rhombohedral CuGeAsSe (space group R3m) by DFT (r2SCAN) -> ρ(300 K) for 8 nm × 8 nm wire (r2SCAN, SOC-corrected where applicable) 131.8 micro-ohm cm, Drude relaxation time at 300 K (r2SCAN, with any spin-orbit correction) 35.8 fs, ρph(77 K) from Ziman's formula (r2SCAN, with any SOC correction) 9.44 micro-ohm cm, r2SCAN plasma energy including any spin-orbit correction 1.52 eV, relative increase in electron-phonon resistivity with temperature at 300 K in r²SCAN (spin-orbit correction included, if any) 0.364 % per K, resistivity anisotropy ρ_max/ρ_min 1.90
rhombohedral Zn₁₅Mg₂Ca₂ (space group R-3m), spin-orbit: if heavy by DFT (r2SCAN) -> ρ(300 K) for 8 nm × 8 nm wire (r2SCAN, SOC-corrected where applicable) 31.0 micro-ohm cm
orthorhombic GaCu₂Ca (space group Pna2₁) by DFT (r2SCAN) -> ρ(300 K) for 8 nm × 8 nm wire (r2SCAN, SOC-corrected where applicable) 27.1 micro-ohm cm, Drude relaxation time at 300 K (r2SCAN, with any spin-orbit correction) 19.4 fs, ρph(77 K) from Ziman's formula (r2SCAN, with any SOC correction) 3.89 micro-ohm cm, r2SCAN plasma energy including any spin-orbit correction 3.29 eV, relative increase in electron-phonon resistivity with temperature at 300 K in r²SCAN (spin-orbit correction included, if any) 0.357 % per K, maximum-to-minimum directional resistivity ratio from r2SCAN with any spin-orbit coupling correction 4.38
CoRhAl6 (space group P31m), spin-orbit: if heavy by DFT (r2SCAN) -> ρ(300 K) for 8 nm × 8 nm wire (r2SCAN, SOC-corrected where applicable) 52.1 micro-ohm cm
trigonal NbBSe (space group P-3m1), spin-orbit: if heavy by DFT (r2SCAN) -> ρ(300 K) for 8 nm × 8 nm wire (r2SCAN, SOC-corrected where applicable) 49.9 micro-ohm cm
cubic Rh₇Y₈ (space group Pm-3m), spin-orbit: if heavy by DFT (r2SCAN) -> ρ(300 K) for 8 nm × 8 nm wire (r2SCAN, SOC-corrected where applicable) 29.1 micro-ohm cm
trigonal Ag₅Ti₂B₂ (space group P-3m1), spin-orbit: if heavy by DFT (r2SCAN) -> ρ(300 K) for 8 nm × 8 nm wire (r2SCAN, SOC-corrected where applicable) 12.1 micro-ohm cm
hexagonal Ti₂Ge (space group P-62m), spin-orbit: if heavy by DFT (r2SCAN) -> ρ(300 K) for 8 nm × 8 nm wire (r2SCAN, SOC-corrected where applicable) 22.1 micro-ohm cm
cubic Zr₃ScN₄ (space group Pm-3m) by DFT (r2SCAN) -> ρ(300 K) for 8 nm × 8 nm wire (r2SCAN, SOC-corrected where applicable) 20.2 micro-ohm cm, Drude relaxation time at 300 K (r2SCAN, with any spin-orbit correction) 6.5 fs, ρph(77 K) from Ziman's formula (r2SCAN, with any SOC correction) 0.96 micro-ohm cm, r2SCAN plasma energy including any spin-orbit correction 7.72 eV, relative increase in electron-phonon resistivity with temperature at 300 K in r²SCAN (spin-orbit correction included, if any) 0.446 % per K, maximum-to-minimum directional resistivity ratio from r2SCAN with any spin-orbit coupling correction 1.00
Zr3BeSiB4 (space group P-6), spin-orbit: if heavy by DFT (r2SCAN) -> ρ(300 K) for 8 nm × 8 nm wire (r2SCAN, SOC-corrected where applicable) 45.4 micro-ohm cm
tetragonal ScGeSe (space group P4/nmm), spin-orbit: if heavy by DFT (r2SCAN) -> ρ(300 K) for 8 nm × 8 nm wire (r2SCAN, SOC-corrected where applicable) 32.1 micro-ohm cm
rhombohedral LaCs₂S₂ (space group R-3m), spin-orbit: if heavy by DFT (r2SCAN) -> ρ(300 K) for 8 nm × 8 nm wire (r2SCAN, SOC-corrected where applicable) 59.1 micro-ohm cm
tetragonal YHF (space group P4/nmm), spin-orbit: if heavy by DFT (r2SCAN) -> ρ(300 K) for 8 nm × 8 nm wire (r2SCAN, SOC-corrected where applicable) 32.4 micro-ohm cm
C49-TiSi₂ by DFT (r2SCAN) -> ρ(300 K) for 8 nm × 8 nm wire (r2SCAN, SOC-corrected where applicable) 32.0 micro-ohm cm, Drude relaxation time at 300 K 26.1 fs, ρph(77 K) from Ziman's formula (r2SCAN, with any SOC correction) 1.02 micro-ohm cm, r2SCAN plasma frequency 3.32 eV, relative increase in electron-phonon resistivity with temperature at 300 K in r²SCAN (spin-orbit correction included, if any) 0.438 % per K, maximum-to-minimum directional resistivity ratio from r2SCAN with any spin-orbit coupling correction 2.85 [experimental value: TiSi2 (Fddd): plasma energy 4.2 eV (Drude fit to optical constants)]
hexagonal Ni₆MgAs₄ (space group P-6m2) by DFT (r2SCAN) -> ρ(300 K) for 8 nm × 8 nm wire (r2SCAN, SOC-corrected where applicable) 35.0 micro-ohm cm, Drude relaxation time at 300 K (r2SCAN, with any spin-orbit correction) 11.1 fs, ρph(77 K) from Ziman's formula (r2SCAN, with any SOC correction) 5.89 micro-ohm cm, r2SCAN plasma energy including any spin-orbit correction 3.60 eV, relative increase in electron-phonon resistivity with temperature at 300 K in r²SCAN (spin-orbit correction included, if any) 0.357 % per K, maximum-to-minimum directional resistivity ratio from r2SCAN with any spin-orbit coupling correction 1.80
hexagonal BeSc₂B₃ (space group P6/mmm), spin-orbit: if heavy by DFT (r2SCAN) -> ρ(300 K) for 8 nm × 8 nm wire (r2SCAN, SOC-corrected where applicable) 35.2 micro-ohm cm